| Formula | Symmetry | System | lab value | Method | Remark | Result |
|---|---|---|---|---|---|---|
| hexagonal TaSi2 | - | uniaxially strained by -3% along [1-100] | unstrained TaSi2 (P6422): volume 14.47 Å³/atom (diffraction) | DFT-r2SCAN | - | mean atomic volume 14 Å³/atom |
| AuInSeTe | R3m | - | - | DFT-PBEsol | - | theoretical VBM–CBM gap 0.0 eV |
| bcc Li | - | - | - | TPSS | - | density of states within about 0.2 eV of the Fermi energy 0.472 states/eV per atom; average band velocity magnitude at E_F 8.568 10⁵ m/s |
| Li2TiO3 | C2/c | -2.4% biaxial strain in the (001) plane | - | DFT-HSE06 | - | theoretical VBM–CBM gap 3.9 eV |
| VS2 | - | freestanding sheet, uniaxial Δa/a_0 = -0.75%, with a the shortest lattice vector | - | DFT-PBE | - | magnetic moment per atom 0.3 μB per atom |
| TiSiO4 | P63 | at a pressure of 12 GPa | - | rigid-ion Morse (force field) | - | mean atomic volume 15 Å³/atom |
| WZrRuN3 | P-6 | - | - | DFT-PBE | - | density of states within about 0.2 eV of the Fermi energy 0.709 states/eV per atom |
| 1T-CrSe2 | - | under biaxial strain of +1.5% in the (0001) plane | - | rev-vdW-DF2 | - | perpendicular strain ε_⊥ along the (0001) normal -1.232 % |
| hcp Ru | - | under biaxial strain of -0.75% in the (10-10) plane | unstrained Ru (hcp, P63/mmc): a = 2.704, c = 4.282 Å (298 K); unstrained Ru (hexagonal, P63/mmc): density 12.3 g/cm³ (298 K) | DFT-r2SCAN | - | cell length c 4.232 Å; volumetric mass density 12.52 g/cm³; mean nearest-neighbour (NN) spacing 2.628 Å; shortest Ru–X distance (X in the first shell) 2.628 Å; distance from ruthenium to the furthest atom in its first coordination sphere 2.713 Å; perpendicular strain ε_⊥ along the (10-10) normal 0.466 % |
| MgScGaO4 | R3m | under biaxial strain of +3% in the (0001) plane | - | mBJ | - | electron band mass 0.56 m0 |
| NbVN2 | P4/mmm | - | - | AM05 | - | density of states within about 0.2 eV of the Fermi energy 0.704 states/eV per atom; average band velocity magnitude at E_F 4.893 10⁵ m/s |
| hcp Sn | P63/mmc | - | - | WC | doubtful | average band velocity magnitude at E_F 13.09 10⁵ m/s |